Simulation summary

crystal & space group & system & theory & remark & volume [Å³/atom] & measured \\
\hline
PtYSb & F$\bar{4}$3m & - & SevenNet-l3i5+D3(BJ) (machine-learned potential) & - & 23.4 & volume = 23.05 Å³/atom (diffraction) \\
NaGaO2 & P4/mmm & - & MACE-MPA-0 (machine-learned potential) & - & 10.3 & NaGaO2 (Pna21): volume = 13.12 Å³/atom (diffraction) \\
Al$_{2}$PAs & Ima2 & - & r2SCAN meta-GGA & - & 21.7 & - \\
ZrTaN$_{2}$ & P$\bar{6}$ & - & DFT (PBE) & - & 12.5 & - \\
PdCo$_{2}$Fe & P4/mmm & - & EAM (force field) & - & 12.4 & - \\
NiRu & R$\bar{3}$m & biaxially strained by -0.8% in the (0001) plane & DFT (PBE) & - & 12.4 & - \\
Fe8Co5Ni3 & P2/m & -0.8% biaxial strain in the (001) plane & EAM (force field) & doubtful: it relaxed to a cell whose proportions differ from the given one's by over 8% & 11.4 & - \\
rutile SnO$_{2}$ & - & biaxially strained by +2% in the (001) plane & DFT (PBE) & - & 13.0 & unstrained SnO2 (P42/mnm): volume = 11.92 Å³/atom (diffraction) \\
Al$_{2}$GaBN$_{4}$ & Pmm2 & - & DFT (PBEsol) & - & 9.4 & - \\
V$_{3}$Ti$_{3}$GeSi$_{2}$ & P$\bar{6}$2m & - & MACE-MPA-0 (machine-learned potential) & - & 14.6 & - \\
PdNi & P-6m2 & +0.75% biaxial strain in the (10-10) plane & SevenNet-l3i5 (machine-learned potential) & - & 13.5 & - \\
Mo$_{2}$W$_{3}$Ta & Cm & uniaxial strain ε = -1% along [010] & DFT-LDA & - & 15.5 & - \\
Co$_{3}$WGeSi$_{3}$ & R3 & - & DFT (PBE) & - & 12.5 & - \\
ZrSi3C4 & P3m1 & - & PET-OMAD-S (machine-learned potential) & - & 11.7 & - \\
SnPb$_{4}$Te$_{5}$ & C2/m & biaxially strained by -0.5% in the (100) plane & MACE-MPA-0 (machine-learned potential) & - & 34.7 & - \\
In2GaAsSb2 & P3m1 & - & PBE+D3(BJ) & - & 30.6 & - \\
Al$_{3}$Ga$_{2}$PSb$_{4}$ & R3m & - & PET-OMat-S (machine-learned potential) & - & 28.1 & - \\
NaI & Fm-3m & - & DFT (PBE) & - & 34.8 & volume = 33.90 Å³/atom (diffraction) \\
AlAgLi$_{2}$ & F$\bar{4}$3m & - & DFT (PBEsol) & - & 15.2 & volume = 16.00 Å³/atom (diffraction) \\
NbAlPbLaO$_{6}$ & F$\bar{4}$3m & - & PET-OMat-S (machine-learned potential) & - & 12.4 & - \\
In3GaO6 & R32 & +2.25% biaxial strain in the (10-10) plane & PET-OMat-S (machine-learned potential) & - & 12.8 & - \\
ZrHfN$_{2}$ & Pmmn & - & DFT (PBEsol) & - & 11.6 & - \\
HgMnNi$_{2}$ & Fm$\bar{3}$m & - & r2SCAN meta-GGA & - & 13.8 & - \\
AlGaNAs & P3m1 & uniaxial strain ε = -1.2% along [11$\bar{2}$0] & DFT (PBEsol) & - & 16.0 & - \\